First-principles data

| formula | space group | functional | remark | result | observed |
|---|---|---|---|---|---|
| Li(H2SeO3)(HSeO3) | Pc | PBEsol | - | computed band gap 4.3 eV | optical gap 4.9 eV (single crystal, 293 K, optical absorption edge) |
| hcp lutecium | - | PBE0 | - | net magnetic moment 0.7 μB/atom | - |
| CdCsSe3Y | #63 | HSE06 | - | lattice constant b 16.239 Å; lattice constant c 11.160 Å | a = 4.239, b = 15.819, c = 11.064 Å (153 K, diffraction, on the paper's own axes) |
| FeSi2 | Cmce | HSE06 | - | spin moment of Fe 0.00 μB | - |
| chalcopyrite AgFeSe2 | - | BEEF-vdW | - | spin moment of Fe 3.23 μB | - |
| alpha-tin(II) selenide | - | PBEsol | of the electrons alone, at long wavelengths | refractive index 4.95; birefringence 0.726 | refractive index 3.8 (at 589 nm) |
| CsCl-type caesium iodide | - | r2SCAN+rVV10 | - | formation energy -1.8 eV/atom | formation enthalpy -346.6 kJ/mol (298.15 K, evaluated thermochemical data) |
| spinel MnFe2O4 | Fd-3m | RPBE | - | bulk modulus 139 GPa | bulk modulus 185 GPa (spinel) |
| W | Im-3m | MS2 | - | isotropic shear modulus 162 GPa; isotropic Young's modulus 419 GPa; isotropic Poisson's ratio 0.290; elastic constant C11 566 GPa; elastic constant C12 216 GPa; elastic constant C13 216 GPa | shear modulus 150 GPa (soft), Young's modulus 411 GPa (bcc), Poisson's ratio 0.28 (bcc), C11 515 GPa (single crystal), C12 198 GPa (cubic, single crystal, 293 K) |
| 2H-molybdenum(IV) selenide | - | revTPSS | - | lattice constant a 3.276 Å; lattice constant c 13.463 Å | a = 3.288, c = 12.92 Å (2H) |
| cobalt disulphide | #205 | PBE+U | - | computed band gap 0.0 eV | band gap 0 eV (a metal, no gap) |
| CuSe3Br | Pmna | HSE06+D3, Reuss's bound, as under hydrostatic pressure | - | bulk modulus 23 GPa | - |